perovskite LaScO<sub>3</sub>, +0.8% biaxial strain in the (001) plane by PBEsol -> calculated direct band gap 3.952 eV; vs lab value: unstrained LaScO3 (Pnma): band gap 6.0 eV (onset of optical conductivity)
HfCo<sub>2</sub>Au in P4/mmm by BEEF-vdW -> net spin moment 0.22 μ_B/atom
FeB<sub>2</sub> in Pnma, at 5 GPa by HSE06 -> calculated direct band gap 1.437 eV
BiZnAsO in R-3m by SevenNet-0 (machine-learned potential) -> bulk modulus 73 GPa
NaInPbO<sub>4</sub> in I-4 by HSE06 -> calculated direct band gap 2.525 eV
MgSe<sub>2</sub> in R-3m, +1.2% biaxial strain in the (0001) plane by r²SCAN -> volume per atom 25.3 Å³ per atom
CsSnF<sub>3</sub> in R3c by PBEsol -> volume per atom 22.3 Å³ per atom; vs lab value: CsSnF3 (P21/c): volume 22.72 Å³/atom (296 K, diffraction)
BaMgSbH in P3m1 by PET-OMat-S (machine-learned potential) -> volume per atom 26.0 Å³ per atom
B<sub>5</sub>N<sub>3</sub>PAs in Imm2, +1.5% biaxial strain in the (100) plane by PET-OMAD-S (machine-learned potential) -> average lattice thermal conductivity at 300 K 70.22 W m⁻¹ K⁻¹, directionally averaged lattice thermal conductivity at 300 K without isotope scattering 74.07 W m⁻¹ K⁻¹
CsBiIn<sub>2</sub>Br<sub>6</sub> in R3 by AM05 -> average electron effective mass 1.04 m₀
Cs<sub>3</sub>BO<sub>3</sub> in P6<sub>3</sub>/m by PBEsol -> volume per atom 28.8 Å³ per atom
SnSi<sub>3</sub> in P-6m2, +1% uniaxial strain along [0001] by LDA -> calculated E<sub>gap</sub> 0.00 eV
Ga<sub>3</sub>BN<sub>4</sub> in P-43m by PET-OMAD-S (machine-learned potential) -> bulk modulus 220 GPa
CuVO3 in Cmcm by PBEsol -> calculated E<sub>gap</sub> 0.00 eV
PbSn<sub>2</sub>S<sub>2</sub>Se in Cmc2<sub>1</sub> by HSE06 -> lowest zone-centre optic mode frequency (negative when imaginary) 36.01 cm-1
InAlBP<sub>3</sub> in Cm, +2.4% uniaxial strain along [010] by PET-MAD-S 1.6 (machine-learned potential) -> volume per atom 18.9 Å³ per atom
TaIrCo<sub>4</sub> in F-43m by HSE06 (remark: doubtful: the run may have ended in a false, metastable or unconverged electronic or spin state) -> lowest zone-centre optic mode frequency (negative when imaginary) -281.5 cm-1
RuPb in Pm-3m by sX-LDA -> volume per atom 17.5 Å³ per atom
KLiHgS<sub>2</sub> in I-4m2 by B1WC -> calculated direct band gap 1.971 eV
CaRuPtSi<sub>2</sub> in I-4m2 by r²SCAN -> formation energy -0.95 eV/atom
Ta<sub>5</sub>Nb<sub>3</sub>AlGaGe<sub>2</sub> in P1 by PBEsol -> calculated E<sub>gap</sub> 0.00 eV
Ba2GaAl in R3m by r²SCAN -> lattice parameter a 4.496 Å, c-axis lattice parameter 27.84 Å, ρ 3.795 g/cm³, avg. NN distance r<sub>NN</sub> 3.071 Å, distance from aluminum to the closest atom in its first coordination shell 2.596 Å, maximum first-shell Al–neighbour separation r<sub>max</sub> 2.596 Å
Sc6AlN7 in Immm, +1.6% biaxial strain in the (001) plane, other dimensions held by r²SCAN -> direction-averaged in-plane stress σ<sub>ip</sub> (positive for tension) 8.206 GPa
BaMg in Pm-3m by r²SCAN (remark: without LO-TO splitting) -> highest-frequency Γ mode without LO–TO splitting 155 cm-1